Computed values

* cubic Mg3 S4 Zn1 in Pm-3m, -1.5% biaxial strain in the (001) plane: PET-OMAD-S+D3(BJ) (machine-learned potential) volume per atom 16.0 A^3/atom
* hexagonal NiB (nickel monoboride) in P6_3/mmc, +3% biaxial strain in the (0001) plane: GGA-PBE volume per atom 8.8 A^3/atom [experiment: unstrained NiB (Cmcm): volume = 8.02 Å³/atom (diffraction)]
* monoclinic Al1 Ga1 In2 Se6 in Cm: r²SCAN volume per atom 24.6 A^3/atom
* tetragonal CdSb (cadmium monoantimonide) in P4/mmm: MACE-MPA-0 (machine-learned potential) volume per atom 29.2 A^3/atom [experiment: CdSb (Pbca): volume = 28.46 Å³/atom (diffraction)]
* fcc gold: GGA-PBE volume per atom 18.2 A^3/atom [experiment: volume = 16.88 Å³/atom (293 K, diffraction)]
* wurtzite aluminium arsenide in P6_3mc: DFT-LDA volume per atom 22.3 A^3/atom [experiment: AlAs (F-43m): volume = 22.67 Å³/atom (diffraction)]
* tetragonal Co1 Pd1 Ru1 Si6 in I4mm: GGA-PBE volume per atom 14.7 A^3/atom
* NaTl-type LiCd in Fd-3m: PET-OMAD-S (machine-learned potential) volume per atom 18.0 A^3/atom
* trigonal Al1 Ga1 P2 in P3m1: PBE+D3 volume per atom 20.6 A^3/atom
* monoclinic Ge1 N4 Si1 Sn1 in Pm: GGA-PBE volume per atom 13.3 A^3/atom
* rhombohedral Mg1 O6 Sn1 Zn3 in R3m: GGA-PBE volume per atom 12.3 A^3/atom
* W3MoO12 in I4mm: r²SCAN volume per atom 14.0 A^3/atom